First-principles data

hcp ruthenium (P6_3/mmc, hexagonal), (0001) in-plane biaxial strain of +1.6% / SCAN / volume: 13.7 Å³ per atom [experiment: unstrained Ru (P63/mmc): volume 13.57 Å³/atom (diffraction)]
monoclinic ordered Ge0.3Si0.7 (Cm, monoclinic) / DFT-PBEsol / volume: 20.9 Å³ per atom
hexagonal W3GaC2 (P6_3/mmc, hexagonal), under 16 GPa pressure / DFT-PBEsol / volume: 11.6 Å³ per atom
monoclinic HfMoSn2S8 (C2/m, monoclinic), (001) in-plane biaxial strain of -0.8% / DFT-r2SCAN / volume: 22.7 Å³ per atom
cubic Li2MgSi (F-43m, cubic) / DFT-PBEsol / volume: 15.9 Å³ per atom
rhombohedral cobalt metagermanate (CoGeO3) (R32, rhombohedral) / DFT-PBEsol / volume: 9.6 Å³ per atom [experiment: CoGeO3 (C2/c): volume 11.11 Å³/atom (diffraction)]
tetragonal V5MnFe4 (P4/mmm, tetragonal), (001) in-plane biaxial strain of +1.5% / CHGNet 0.3.0 (machine-learned potential) / volume: 12.0 Å³ per atom
rhombohedral Ba2NiAl (R3m, rhombohedral) / DFT-r2SCAN / volume: 37.1 Å³ per atom
cubic TaAg3 (Fm-3m, cubic) / EAM (force field) / volume: 17.9 Å³ per atom
tetragonal La4Sn2O (I4/mmm, tetragonal) / DFT-PBEsol / volume: 28.6 Å³ per atom
WAlO4 (Cmmm), +1.5% biaxial strain in the (001) plane / r²SCAN-L / volume: 10.2 Å³ per atom [experiment: unstrained WAlO4 (C2/m): volume 9.78 Å³/atom (diffraction)]
orthorhombic Nb5Co (Cmmm, orthorhombic) / DFT-r2SCAN / volume: 16.7 Å³ per atom
fcc Ir (Fm-3m), +3% biaxial strain in the (110) plane / GFN1-xTB (tight binding) / volume: 15.9 Å³ per atom [experiment: unstrained Ir (Fm-3m): volume 14.15 Å³/atom (diffraction)]
tetragonal Au4Ga (I-42m, tetragonal) / DFT-r2SCAN / volume: 18.9 Å³ per atom
orthorhombic Hf2TiNi4Ge4 (Immm, orthorhombic), -0.8% strain applied along the [010] axis / MACE-MPA-0 (machine-learned potential) / volume: 14.6 Å³ per atom
tetragonal ordered Mo0.125W0.875 (P4/mmm, tetragonal) / MS-PBEl / volume: 15.7 Å³ per atom